DFT results

At the diffusion Monte Carlo on cohesion (with LDA's fixed nodes, against r2SCAN+rVV10) level, wurtzite-derived Mg₂SbN₃ shows a correction by diffusion Monte Carlo to the cohesive energy of -0.06 eV per atom.

According to r2SCAN, BiPbZr₆ [P-4m2, no. 115] has a net magnetic moment of 0.13 μB/atom.

According to r2SCAN+rVV10, BeHF [P3₂, no. 145] has a volume of 9.3 Å³/atom.

According to r2SCAN+rVV10, UTlS₃ [R-3, no. 148] has a volume of 29.2 Å³/atom.

According to r2SCAN, IrLaCsH₅ [P4/nmm, no. 129] has a net magnetic moment of 0.00 μB/atom.

At the PBE level, VF₃ [R-3c, no. 167] shows a net magnetic moment of 0.50 μB/atom.

At the r2SCAN level, BiPd [C2/m, no. 12] shows a formation energy of -0.23 eV/atom.

At the PBE level, NaSr4As2Te [I4/mcm] shows a density of 4.03 g/cm³, a cohesive energy of 3.03 eV/atom and a states at Fermi level of 0.11 per eV per atom.

At the r2SCAN level, Al₃Hf₅C [P6₃/mcm, no. 193] shows a net magnetic moment of 0.00 μB/atom.

At the PBE level, MnAgTe₂ [I-42d, no. 122] shows a net magnetic moment of 1.00 μB/atom.

According to r2SCAN, Mo3Mn4Al [R-3m] has a formation energy of 0.03 eV/atom.

At the r2SCAN level, V₂SiP [Pmn2₁, no. 31] shows a largest atomic moment of 0.33 μB, a magnetisation of 0.01 T, a size of the spin polarisation at Fermi level of 2 % and a lead of parallel spins over the best other order of -1 meV per magnetic atom.

At the r2SCAN level, PdIr₂OsTa₄ [P4/mmm, no. 123] shows a formation energy of -0.46 eV/atom.

According to an independent-particle absorption spectrum (r2SCAN, shifted to HSE06's gap), LuAgF4 [I4/mcm] (gap: HSE06, wavelength: 589, thickness: 500) has a Abbe number of 66.9.

At the HSE06+D3 level, PdCl₂ [Immm, no. 71] shows a volume of 23.1 Å³/atom. In experiments on PdCl2 (Pnnm), the volume is 23.33 Å³/atom (diffraction).

According to r2SCAN, FeZrH₆ [F-43m, no. 216] has a density of 4.26 g/cm³ and a cohesive energy of 3.34 eV/atom.

At the PBE level, Mn₂PaP₂ [Pnma, no. 62] shows a density of 8.63 g/cm³, an energy above competing phases of 73 meV/atom, a cohesive energy of 5.16 eV/atom and a states at Fermi level of 0.80 per eV per atom.

At the PBE level, CrKI₃ [Pnma, no. 62] shows a density of 4.27 g/cm³, an energy above competing phases of 93 meV/atom, a cohesive energy of 2.53 eV/atom and a states at Fermi level of 0.39 per eV per atom.

According to r2SCAN, Rh₂Mn₄Sr₃As₆ [I4/mmm, no. 139] has a net magnetic moment of 0.00 μB/atom.

At the r2SCAN+rVV10 level, HfBaN₂ [P4/nmm, no. 129] shows a density of 8.05 g/cm³ and a cohesive energy of 6.27 eV/atom.

At the r2SCAN level, SrCdGe [Pnma] shows a volume of 25.6 Å³/atom.

At the r2SCAN level, ZnCrMoS4 [Imm2] shows a net magnetic moment of 0.00 μB/atom.

According to HSE06, KBiTi2O6 [Pmma] has a calculated least direct gap of 4.52 eV. In experiments on K0.5Bi0.5TiO3 (alloy, P4mm), the optical gap is 3.01 eV (ceramic, direct, UV-visible).

At the r2SCAN level, SnLa₂OS₄ [Pbam, no. 55] shows a calculated band gap of 1.27 eV.

According to r2SCAN, MnCu4Sn [F-43m] has a formation energy of -0.04 eV/atom.

According to HSE06, InBiBr₄ [I4₁/a, no. 88] has a calculated band gap of 2.43 eV.

According to r2SCAN, MgBeSiO4 [I-4] has a volume of 10.2 Å³/atom.

At the r2SCAN+U level, CrFe₂Mn₃O₈ [R3m, no. 160] (remark: the magnetic order is undecided) shows a net magnetic moment of 0.93 μB/atom.

According to r2SCANh, SnMg₂SiP₄ [I-4, no. 82] has a calculated band gap of 2.42 eV.

At the r2SCAN+U level, NiTeO₃·H₂O [Ama2, no. 40] shows a density of 4.39 g/cm³ and an energy above competing phases of 14 meV/atom.

According to r2SCAN+rVV10, Li₃Ca₂C₂N₁₃ [C2/m, no. 12] has a net magnetic moment of 0.00 μB/atom.

According to r2SCAN, Ta₂EuLi₂O₇ [I4/mmm, no. 139] has a formation energy of -3.04 eV/atom.